Computed values

## trigonal Al3AsSb2 in P3m1, trigonal
DFT (r2SCAN) results
a: 4.255 Å
lattice parameter c: 10.44 Å
D_calc: 4.054 g/cm^3
avg. NN distance rNN: 2.567 Å

## rock-salt LiBr in Fm-3m, at 1.5 GPa
DFT (r2SCAN) results
a: 5.377 Å
D_calc: 3.711 g/cm^3
avg. NN distance rNN: 2.688 Å
minimum first-shell coordination distance d_min of Li: 2.688 Å
distance from lithium to the furthest atom in its first coordination sphere: 2.688 Å
change in cell volume: -4.328 %
experiment: LiBr (Fm-3m) at ambient pressure: density = 3464 kg/m³ (298 K); LiBr (rock-salt, Fm-3m) at ambient pressure: a = 5.5 Å (powder X-ray diffraction)

## LaSiGeNbO8 in I-4m2
DFT (LDA) results
a: 6.860 Å
lattice parameter c: 6.056 Å
D_calc: 5.367 g/cm^3
avg. NN distance rNN: 1.773 Å

## hexagonal SiSbAsO7 in P63, hexagonal, +1.6% isotropic strain within the (11-20) plane
DFT (PBE) results
a: 5.073 Å
lattice parameter c: 13.38 Å
D_calc: 3.799 g/cm^3
avg. NN distance rNN: 1.766 Å
minimum first-shell coordination distance d_min of Si: 1.782 Å
distance from silicon to the furthest atom in its first coordination sphere: 1.840 Å

## monoclinic PdAu3Sn2 in C2/m, monoclinic, +0.75% isotropic strain within the (001) plane
DFT (PBE) results
a: 14.43 Å
unit-cell edge length b: 3.495 Å
lattice parameter c: 10.21 Å
D_calc: 12.26 g/cm^3
avg. NN distance rNN: 2.780 Å
minimum first-shell coordination distance d_min of Pd: 2.779 Å

## NbWMo2Se8 in Pmm2, +1.5% biaxial strain in the (010) plane
PBE+D3(BJ) results
a: 3.364 Å
unit-cell edge length b: 12.50 Å
lattice parameter c: 5.830 Å
D_calc: 7.452 g/cm^3
avg. NN distance rNN: 2.546 Å
minimum first-shell coordination distance d_min of W: 2.542 Å

## tetragonal In5N2Sb3 in I-4m2, tetragonal, +0.8% isotropic strain within the (001) plane
DFT (PBE) results
a: 4.173 Å
lattice parameter c: 30.98 Å
D_calc: 5.954 g/cm^3
avg. NN distance rNN: 2.511 Å
minimum first-shell coordination distance d_min of N: 2.314 Å
distance from nitrogen to the furthest atom in its first coordination sphere: 2.331 Å

## MgCNi3 in Pm-3m
DFT (PBEsol) results
a: 3.774 Å
D_calc: 6.563 g/cm^3
avg. NN distance rNN: 2.043 Å
minimum first-shell coordination distance d_min of Ni: 1.887 Å
distance from nickel to the furthest atom in its first coordination sphere: 1.887 Å
experiment: a = 3.812 Å (cubic anti-perovskite)

## trigonal Sn3SiC2 in P3m1, trigonal, -2.4% isotropic strain within the (0001) plane
r2SCAN+rVV10 results
a: 3.172 Å
lattice parameter c: 12.28 Å
D_calc: 6.336 g/cm^3
avg. NN distance rNN: 2.113 Å
minimum first-shell coordination distance d_min of C: 1.480 Å
distance from carbon to the furthest atom in its first coordination sphere: 1.480 Å

## trigonal CuFeOSe in P3m1, trigonal
DFT (PBE) results
remark: not the ground state
a: 3.480 Å
lattice parameter c: 5.987 Å
D_calc: 5.668 g/cm^3
avg. NN distance rNN: 2.095 Å

## NiSn3P4 in I-42m, at 4 GPa
DFT (PBE) results
a: 5.626 Å
lattice parameter c: 11.29 Å
D_calc: 5.005 g/cm^3
avg. NN distance rNN: 2.304 Å
average Sn-site bond length (4 nearest neighbors): 2.546 Å

## monoclinic InAuS3 in C2/c, monoclinic
DFT (PBE) results
a: 5.443 Å
unit-cell edge length b: 12.12 Å
lattice parameter c: 7.412 Å
D_calc: 5.878 g/cm^3
avg. NN distance rNN: 2.424 Å
β angle of the conventional unit cell: 109.4 degrees

## monoclinic niobium ditelluride
r2SCAN+D3(BJ) results
a: 14.67 Å
unit-cell edge length b: 3.665 Å
lattice parameter c: 9.391 Å
D_calc: 7.324 g/cm^3
avg. NN distance rNN: 2.741 Å
β angle of the conventional unit cell: 110.3 degrees
experiment: a = 19.39, b = 3.642, c = 9.375 Å (distorted 1T (1T') monoclinic, 300 K, X-ray diffraction, on the paper's own axes), density = 7.6 g/cm³

## rhombohedral TaNb5C6 in R32, rhombohedral, under 3 GPa pressure
DFT (PBE) results
a: 5.270 Å
lattice parameter c: 17.21 Å
D_calc: 8.635 g/cm^3
avg. NN distance rNN: 2.265 Å
average C-site bond length (6 nearest neighbors): 2.268 Å

## cubic HfS2 (hafnium disulphide) in Fd-3m, cubic, -1% isotropic strain within the (111) plane
DFT (PBE) results
a: 10.32 Å
D_calc: 5.860 g/cm^3
avg. NN distance rNN: 2.548 Å
minimum first-shell coordination distance d_min of S: 2.544 Å
distance from sulfur to the furthest atom in its first coordination sphere: 2.553 Å
out-of-plane strain ε⊥ for the (111) orientation: 0.396 %
experiment: unstrained HfS2 (P-3m1): density = 6.03 g/cm³

## rhombohedral B7N4P3 in R3m, rhombohedral, +0.75% isotropic strain within the (0001) plane
DFT (PBEsol) results
a: 2.862 Å
lattice parameter c: 49.26 Å
D_calc: 3.201 g/cm^3
avg. NN distance rNN: 1.658 Å
minimum first-shell coordination distance d_min of P: 1.822 Å
distance from phosphorus to the furthest atom in its first coordination sphere: 1.965 Å

## hexagonal InGa2N3 in P63mc, hexagonal
DFT (PBEsol) results
a: 3.293 Å
lattice parameter c: 16.22 Å
D_calc: 6.459 g/cm^3
avg. NN distance rNN: 1.970 Å

## CaCu5-type LaCo5, -1.2% isotropic strain within the (11-20) plane
DFT (PBEsol) results
a: 4.904 Å
lattice parameter c: 3.878 Å
D_calc: 8.791 g/cm^3
avg. NN distance rNN: 2.469 Å
minimum first-shell coordination distance d_min of Co: 2.378 Å
distance from cobalt to the furthest atom in its first coordination sphere: 2.505 Å
experiment: unstrained LaCo5 (CaCu5 type, P6/mmm): a = 5.1, c = 3.968 Å; unstrained LaCo5 (P6/mmm): density = 8.03 g/cm³ (X-ray density)

## orthorhombic TiNbMo2 in Imm2, orthorhombic, uniaxial strain ∥ [100]: +0.8%
DFT (r2SCAN) results
a: 3.213 Å
unit-cell edge length b: 4.431 Å
lattice parameter c: 9.197 Å
D_calc: 8.437 g/cm^3
avg. NN distance rNN: 2.712 Å
minimum first-shell coordination distance d_min of Ti: 2.739 Å

## Y2CrN2O2 in P-6m2, at 2.5 GPa
DFT (PBE) results
a: 3.297 Å
lattice parameter c: 9.473 Å
D_calc: 5.396 g/cm^3
avg. NN distance rNN: 2.108 Å
average Cr-site bond length (5 nearest neighbors): 1.944 Å

## HfZrTiN3 in P-6m2
DFT (PBE) results
a: 3.104 Å
lattice parameter c: 16.07 Å
D_calc: 8.904 g/cm^3
avg. NN distance rNN: 2.223 Å
minimum first-shell coordination distance d_min of Ti: 2.193 Å
distance from titanium to the furthest atom in its first coordination sphere: 2.198 Å

## K6ZnS4 in P63mc, +0.75% uniaxial strain along [11-20]
DFT (PBEsol) results
a: 9.709 Å
lattice parameter c: 7.556 Å
D_calc: 2.294 g/cm^3
avg. NN distance rNN: 2.794 Å
minimum first-shell coordination distance d_min of Zn: 2.397 Å
distance from zinc to the furthest atom in its first coordination sphere: 2.404 Å
experiment: unstrained K6ZnS4 (P63mc): a = 9.779, c = 7.623 Å (powder X-ray diffraction)

## rock salt lanthanum monosulfide
DFT (PBE) results
a: 5.878 Å
D_calc: 5.593 g/cm^3
avg. NN distance rNN: 2.939 Å
experiment: a = 5.854 Å (cubic), density = 5.75 g/cm³ (293 K)

## rhombohedral CoNiO2 in R-3m, rhombohedral
DFT (PBE) results
a: 2.910 Å
lattice parameter c: 15.20 Å
D_calc: 6.688 g/cm^3
avg. NN distance rNN: 2.096 Å

## tetragonal ScSi2TaO8 in I-4m2, tetragonal, -0.75% isotropic strain within the (110) plane
DFT (PBEsol) results
a: 6.493 Å
lattice parameter c: 5.872 Å
D_calc: 5.502 g/cm^3
avg. NN distance rNN: 1.701 Å
minimum first-shell coordination distance d_min of Si: 1.627 Å
distance from silicon to the furthest atom in its first coordination sphere: 1.628 Å

## orthorhombic SrBaTi2O6 in Amm2, orthorhombic
DFT (PBE) results
a: 7.913 Å
unit-cell edge length b: 5.677 Å
lattice parameter c: 5.709 Å
D_calc: 5.396 g/cm^3
avg. NN distance rNN: 2.063 Å

## smithsonite (zinc carbonate) in R-3c, rhombohedral, under 5 GPa pressure
DFT (PBEsol) results
a: 4.631 Å
lattice parameter c: 14.56 Å
D_calc: 4.620 g/cm^3
avg. NN distance rNN: 1.447 Å
experiment: ZnCO3 (smithsonite, R-3c) at ambient pressure: a = 4.66, c = 15.02 Å; ZnCO3 (trigonal, R-3c) at ambient pressure: density = 4398 kg/m³ (298 K)

## monoclinic ZnSiO3 (zinc metasilicate) in Cm, monoclinic, -1% isotropic strain within the (001) plane
DFT (PBEsol) results
a: 11.81 Å
unit-cell edge length b: 2.784 Å
lattice parameter c: 6.276 Å
D_calc: 4.786 g/cm^3
avg. NN distance rNN: 1.737 Å
minimum first-shell coordination distance d_min of Zn: 1.818 Å
experiment: unstrained ZnSiO3 (ilmenite, R-3): density = 5.253 g/cm³ (X-ray density, powder X-ray diffraction)

## orthorhombic MnFePtNi in Pmmm, orthorhombic, -1% isotropic strain within the (100) plane
DFT (PBEsol) results
remark: not the ground state
a: 3.666 Å
unit-cell edge length b: 3.592 Å
lattice parameter c: 3.636 Å
D_calc: 12.64 g/cm^3
avg. NN distance rNN: 2.556 Å
minimum first-shell coordination distance d_min of Fe: 2.556 Å

## trigonal Cs2TiF6 (caesium hexafluorotitanate) in P-3m1, trigonal
DFT (PBEsol) results
a: 6.150 Å
lattice parameter c: 4.996 Å
D_calc: 4.339 g/cm^3
avg. NN distance rNN: 2.153 Å
minimum first-shell coordination distance d_min of Cs: 3.115 Å
distance from cesium to the furthest atom in its first coordination sphere: 3.239 Å
experiment: a = 6.15, c = 4.96 Å (hexagonal, X-ray diffraction), density = 4.1 g/cm³

## orthorhombic Al3As2Sb in Imm2, orthorhombic, uniaxial strain ∥ [010]: -1%
DFT (PBEsol) results
a: 4.135 Å
unit-cell edge length b: 12.27 Å
lattice parameter c: 5.863 Å
D_calc: 3.937 g/cm^3
avg. NN distance rNN: 2.486 Å
minimum first-shell coordination distance d_min of As: 2.458 Å

## NbWO4 in I-4m2
DFT (LDA) results
a: 3.931 Å
lattice parameter c: 8.333 Å
D_calc: 8.787 g/cm^3
avg. NN distance rNN: 1.966 Å
minimum first-shell coordination distance d_min of O: 1.966 Å
distance from oxygen to the furthest atom in its first coordination sphere: 2.115 Å